First-principles data

Calculations on MgCdZn2O4 [R3m] with r²SCAN yield a lattice constant a of 3.291 Å, a lattice constant c of 32.98 Å, a density of 5.340 g/cm³, a mean distance to the nearest neighbour of 1.986 Å, a shortest distance from O to its first shell of neighbours of 1.941 Å and a longest distance from O to its first shell of neighbours of 2.208 Å.
With vdW-DF-cx, we obtain for LaO4Y2 [Cmcm] (lattice fixed to that of LaSc2O4) a computed band gap of 0.00 eV.
Calculations on AgCsNpS3 [Cmcm] (+3.6% biaxial strain in (001), no Poisson relaxation) with HSE yield a largest spin moment on one atom of 2.948 μB.
With DFT-LDA, we obtain for Sb3Sn [Pmm2] (remark: doubtful: it includes the strain energy of another functional's geometry) an energy relative to the R-3m structure of 14.19 meV/atom.
Calculations on ullmannite-type BiIrSe ([111] axis strained uniaxially by +0.8%) with GGA-PBEsol yield a computed band gap of 0.51 eV.
Calculations on NbSi4Ti [F222] ([010] axis strained uniaxially by -2.4%) with GGA-PBEsol yield a volume of 13.8 Å³/atom.
Calculations on Co4Ir2TaTi [Pmm2] with r²SCAN (remark: doubtful) yield a formation energy of -0.35 eV/atom.
Calculations on CdHLiSe [R-3m] with GGA-PBEsol yield a computed band gap of 1.79 eV.
With GGA-PBEsol, we obtain for Cu2GeS3 [Cm] (Cm order) (remark: doubtful: it relaxed to a cell whose proportions differ from the given one's by over 8%) a reflectance at 589 nm of 29.38 %, a refractive index at 589 nm of 3.003, an extinction coefficient at 589 nm of 0.993, a refractive index at 193 nm of 2.262 and an extinction coefficient at 193 nm of 1.901.
Calculations on AgLaSb [P6_3/mmc] with PET-OMat-S (machine-learned potential) yield a shear modulus (Hill average) of 28.26 GPa, a Young's modulus (Hill average) of 71.86 GPa, an elastic constant C11 of 101.6 GPa, an elastic constant C12 of 48.68 GPa, an elastic constant C13 of 36.93 GPa and an elastic constant C33 of 54.22 GPa.
With PET-OMat-S (machine-learned potential), we obtain for Ge3Mo4Ti [I4/mmm] (lattice fixed to that of TiRu4Ge3) a bulk modulus of 263 GPa.
Calculations on CuAg5 [Cmmm] (-1.5% biaxial strain in the (001) plane) with GGA-PBEsol (remark: doubtful: the k-mesh, or the interpolation on it, may be too coarse) yield a density of states within about 0.2 eV of the Fermi level of 0.276 states/eV per atom.
With PET-OMat-S (machine-learned potential), we obtain for InMnPtTi [F-43m] a formation energy of -0.33 eV/atom.
Calculations on Fe2PtAgNi4 [P4/mmm] with GGA-PBEsol yield a volume of 12.1 Å³/atom.
With GGA-PBEsol, we obtain for hexagonal Mg2Ni (under +1.5% shear between [11-20] and [1-100]) a density of states within about 0.4 eV of the Fermi level of 0.499 states/eV per atom, an energy relative to the unstrained cell of 0.474 meV/atom and a shear stress of 0.612 GPa.
Calculations on FeCu2Co2Pt4 [Cm] with r²SCAN yield a lattice constant a of 8.330 Å, a lattice constant b of 3.795 Å, a lattice constant c of 7.977 Å, a density of 14.89 g/cm³, a mean distance to the nearest neighbour of 2.595 Å and a β of the conventional cell of 107.0 °.
Calculations on PdS2Tl2 [Cmc2_1] (lattice fixed to that of K2PdS2) with GGA-PBEsol (remark: doubtful: the gap is so narrow that the bands may be crossed or inverted) yield a computed smallest direct gap of 0.482 eV.
Calculations on Sn3Br4I2 [P-3m1] (-1% biaxial strain in the (0001) plane) with r²SCAN yield an electron effective mass of 0.52 m_e.
Calculations on CoRuSi2Zr [F222] with GGA-PBEsol yield a density of states within about 0.4 eV of the Fermi level of 0.529 states/eV per atom.
Calculations on CaMnNa2O8P2 [P-3m1] with PBEsol+DMFT yield a largest lasting moment of a d shell in the paramagnet of 4.844 μB and a largest instantaneous moment of a d shell of 4.859 μB.
With PBEsol+D3, we obtain for AgF6Rb2Tl [C2/m] (+2% strain along the [100] axis, no transverse cell relaxation) a computed smallest direct gap of 0.960 eV.
With HSE, we obtain for Br2Fe2O4Sr3 [I4/mmm] a largest spin moment on one atom of 3.734 μB.
With vdW-DF2, we obtain for CZGeSe [Pmn2_1] (biaxial ε∥ = +1.6%, (100) plane) a volume of 25.5 Å³/atom. When unstrained Cu2ZnGeSe4 (I-42m) is measured, the volume is 21.73 Å³/atom (diffraction).
Calculations on C5H8NO3PS [P2_1/c] with rVV10 yield a computed smallest direct gap of 2.291 eV.
With vdW-DF-C09, we obtain for distrontium silicate [I4/mmm] an elastic Debye temperature of 586.0 K.
Calculations on D022 InPd3 (under +2.4% shear between [100] and [001]) with GGA-PBEsol yield a computed band gap of 0.00 eV.
With HSEsol, we obtain for a 2D form of InSiTe3 (biaxial in-plane strain ε = -1.5%) an electron effective mass of 0.33 m_e.
With OFR2, we obtain for CoIn2O6Ti [R3] (biaxial ε∥ = +1.5%, (0001) plane) a magnetic moment of 0.30 μB/atom.
With GGA-PBEsol, we obtain for CoPdSi2 [Pmc2_1] a density of states within about 0.2 eV of the Fermi level of 0.282 states/eV per atom.
With LAK, we obtain for mercury(II) telluride [F-43m] a formation energy of -0.03 eV/atom. In the lab, it shows a formation enthalpy of -33.9 kJ/mol (298 K).
Calculations on Ge3Pt4V [I4/mmm] with GGA-PBEsol yield a density of states within about 0.2 eV of the Fermi level of 0.770 states/eV per atom, a spin polarisation near the Fermi level of 34.85 %, a largest spin moment on one atom of 1.212 μB, a magnetocrystalline anisotropy (positive for an easy axis) of -0.124 meV/atom, a magnetocrystalline anisotropy per volume (positive for an easy axis) of -1.300 MJ/m³ and an orbital moment of the most magnetic element of 0.124 μB.
Calculations on Al6Co5 [Immm] (+1.6% strain along the [100] axis, no transverse cell relaxation) with HSE yield a computed band gap of 0.00 eV.